Compound & Symmetry & System & Method & Remark & Result & lab value \\
\hline
SrFe2As2 & I4/mmm & - & revPBE+D3 & without LO-TO splitting & top optical phonon 303 cm⁻¹ & highest zone-centre phonon 264 cm⁻¹ (tetragonal ThCr2Si2 type, 300 K, polarized Raman scattering) \\
cubic KTaO₃ & - & - & vdW-DF-cx & - & longitudinal speed of sound 7.31 km/s; transverse speed of sound 4.30 km/s; Debye temperature 602 K & Debye temperature 594 K (cubic perovskite, from elastic constants) \\
ordered In₀.₅Al₀.₅P & I4̄2d, #122 & - & vdW-DF3-opt2 & - & volume 23 Å³ per atom & - \\
CsSCN & Pnma, #62 & - & rVV10 & - & bulk modulus 18 GPa & bulk modulus 13.2 GPa (adiabatic) \\
C15 HfCo2 & Fd-3m & - & PBEsol & - & net moment 0.2 μB per atom & - \\
CrF3 & R-3c & - & HSE06+D3 & D3 may have made this false & volume 12 Å³ per atom & - \\
cubic Laves phase PrPt₂ & - & - & PBE+D3 & - & energy of formation -1.0 eV per atom & - \\
Cs₂AgBiCl₆ double perovskite & - & - & r2SCAN & - & calculated least direct gap 3.19 eV & - \\
NaH & Fm-3m & - & revPBE+D3 & - & calculated least direct gap 4.97 eV & - \\
alpha-Fe₂O₃ & - & - & rVV10 & - & elastic constant C33 256 GPa; elastic constant C44 61.9 GPa; elastic constant C66 72.4 GPa & C33 299.2 GPa (single crystal, 298 K, ultrasonic), C44 85.69 GPa (hematite, single crystal, 298 K), C66 93.5 GPa (hematite, single crystal) \\
Sm₄GaSbS₉ & Aea2, #41 & at the r²SCAN equilibrium geometry & r2SCAN0 & 4f levels left out & calculated band gap 4.0 eV & band gap 2.23 eV (orthorhombic) \\
LaPO₄ & P2₁/c, #14 & - & PBE & - & elastic constant C33 146 GPa; elastic constant C44 42.3 GPa; elastic constant C66 43.1 GPa & - \\
AsI₃ & R3̄, #148 & - & AM05 & it relaxed far from the starting structure & energy of formation -0.2 eV per atom & formation enthalpy -58.2 kJ/mol (D0_5, trigonal, 298 K) \\
Nb2CAs MAX phase & P63/mmc & - & r2SCAN+rVV10 & - & volume 14 Å³ per atom & - \\
PbVO₃Cl & Pnma, #62 & - & vdW-DF2 & - & energy of formation -2.2 eV per atom & - \\
scheelite-type BaWO4 & I41/a & - & LDA & without LO-TO splitting & top optical phonon 932 cm⁻¹ & highest zone-centre phonon 926 cm⁻¹ (scheelite, single crystal, 300 K, Raman scattering) \\